Crystal	Space group	experiment	Functional	Computed energy gap [eV]
Ca2AlSbO6	R-3	-	r2SCAN	4.1
barium magnesium tantalate	P-3m1	-	PBE	3.4
WBaN3	P21/c	-	HSE06	2.3
gold(III) fluoride	C2/c	-	r2SCAN+rVV10	1.3
Zn4BaSiP2	P4/mmm	-	r2SCAN	0.0
wurtzite cadmium selenide	-	band gap = 1.7 eV (bulk)	r2SCAN+rVV10	1.1
Hg2As3Br	C2/c	-	HSE06	1.5
NaSi2BO6	C2	-	r2SCAN	6.3
Pd3LaSi2	Imma	-	r2SCAN	0.0
ScLiSi2O6 pyroxene	C2/c	-	HSE06	7.1
VNiLiF7	P-1	-	r2SCAN+U	1.5
mercury(I) oxide	P6122	-	HSE06	0.5
ceria (cerium dioxide)	-	band gap = 3.23 eV (fluorite, diffuse reflectance)	PBE	1.9
ZrSeS	Pnma	ZrSeS (P-3m1): band gap = 1.46 eV (single crystal, n-type, approximate)	HSE06	1.4
K3MgH5	I4/mcm	-	r2SCAN+rVV10	3.8
RhSbTe	P213	-	HSE06	0.8
AgAsSe2	P21/c	AgAsSe2 (rocksalt (B1), Fm-3m): band gap = 0.9 eV	HSE06	1.9
SrRh6Bi4	P-6m2	-	r2SCAN	0.0
Nb2O2BrF5	P1	-	r2SCAN+rVV10	1.9
CaMn3Fe3GeP3	P-6m2	-	PBE	0.0
hexagonal perovskite rubidium nickel chloride	-	-	r2SCAN+U+rVV10	3.4
NiTlCl3	R-3m	-	HSE06	3.9
Li4Fe3RuO8	Pm	-	r2SCAN+U	0.4
V4FeOsSi2	Pm	-	r2SCAN	0.0
Zr8N5	Pm	-	r2SCAN	0.0
CuLiSe	P4/nmm	-	HSE06	2.0
PtTl2S2	Cmc21	-	r2SCAN+rVV10	0.1
ZnWO4	P2/c	-	DD-r2SCANH with spin-orbit coupling	5.0
Mg3Ac2N4	P-3m1	-	HSE06	1.8
LiRbSi2O5	Cc	-	DD-r2SCANH with spin-orbit coupling	8.5
SbAs3	R3	-	r2SCAN+rVV10	0.7
HgAgKS2	I-4m2	-	HSE06	1.1